We ran evGW0@r2SCAN on K2S3 (space group Cmc21) (+2.4% uniaxial strain along [100], other dimensions held) and found that its calculated minimum direct band gap is 3.529 eV.
When orthorhombic C7H13Cl2N (space group P212121, no. 19) (at 0.5 GPa) is calculated with HSE06+D3(BJ) (remark: doubtful: the cell isn't fully relaxed), the calculated minimum direct band gap is 6.548 eV.
We ran HSE06+D3(BJ) on monoclinic Cd1 F4 H2 (space group C2/m, no. 12) and found that its calculated minimum direct band gap is 6.622 eV.
We ran rev-vdW-DF2 on trigonal Mo1 S1 Se7 W3 (space group P3m1, no. 156) and found that its calculated minimum direct band gap is 1.073 eV.
We ran HSE on In4Se3 (space group Pnnm) and found that its calculated minimum direct band gap is 0.745 eV. When it is measured, the band gap is 0.62 eV (optical measurement).
When C20H10N2 (space group P-1) (at 4 GPa) is calculated with RS-DDH, the calculated minimum direct band gap is 1.707 eV.
When monoclinic Cu2 Hf1 S1 Se2 (space group C2/m, no. 12) is calculated with GGA-PBEsol, the calculated minimum direct band gap is 0.637 eV.
We ran r²SCAN on tetragonal Cu2 Lu1 O2 Sc1 Se2 (space group P4mm, no. 99) (-3% uniaxial strain along [110]) and found that its calculated minimum direct band gap is 1.728 eV.
We ran MS2 on tetragonal Ag2 F8 Sr1 (space group I422, no. 97) and found that its calculated minimum direct band gap is 2.552 eV.
We ran r2SCAN+D3(BJ) on rhombohedral Ge1 I3 (space group R-3, no. 148) and found that its calculated minimum direct band gap is 2.220 eV.
We ran HSE on tetragonal Be1 Cd3 Te4 (space group I-42m, no. 121) and found that its calculated minimum direct band gap is 1.999 eV.
When tetragonal In3 Na1 Sb2 Te2 (space group P-4m2, no. 115) (on the lattice of AgIn3Sb2Te2) is calculated with evGW@r2SCAN, the calculated minimum direct band gap is 1.294 eV.
When hexagonal Br3 H1 Si1 (space group P63, no. 173) is calculated with r2SCANh, the calculated minimum direct band gap is 6.202 eV.
When Th4N2As2SO (space group C222) is calculated with r²SCAN, the calculated minimum direct band gap is 0.715 eV.
We ran HSE06+D3 on monoclinic Br1 F1 O2 (space group Cc, no. 9) (at 2 GPa) and found that its calculated minimum direct band gap is 4.258 eV.
We ran HSE on tetragonal Cd2 Cs1 Na1 P2 (space group P4mm, no. 99) (on the lattice of CsNaMg2P2) and found that its calculated minimum direct band gap is 0.982 eV.
We ran r2SCAN+D3(BJ) on C4H4Cl2HgN2O (space group P21/c) (at 1.5 GPa) and found that its calculated minimum direct band gap is 3.326 eV.
When cubic Xe (xenon) (space group Fm-3m, no. 225) is calculated with PBE0-1/3, the calculated minimum direct band gap is 8.734 eV. In the lab, Xe (solid, Fm-3m) shows a band gap of 9.28 eV (exciton absorption spectrum).
When In3B2PAs4 (space group Imm2) is calculated with HSE (remark: doubtful), the calculated minimum direct band gap is 0.396 eV.
When γ-tungsten trioxide is calculated with DD-RSH-CAM+SOC, the calculated minimum direct band gap is 3.342 eV. As measured, WO3 (P21/c) has a smallest direct gap of 3.5 eV (direct optical gap, photoelectrochemical).
When rhombohedral Al4 As4 B3 P3 (space group R3m, no. 160) (+0.75% uniaxial strain along [0001]) is calculated with HSE, the calculated minimum direct band gap is 1.335 eV.
When C7H6N2 (space group P21) is calculated with HSE06+D3, the calculated minimum direct band gap is 4.529 eV.
We ran CAM-B3LYP on monoclinic Cl6 In1 K4 Tl1 (space group C2/m, no. 12) and found that its calculated minimum direct band gap is 7.100 eV.
We ran HSE on monoclinic Pb2 S1 Se7 Sn6 (space group Cm, no. 8) (+1% biaxial strain in the (010) plane) and found that its calculated minimum direct band gap is 1.041 eV.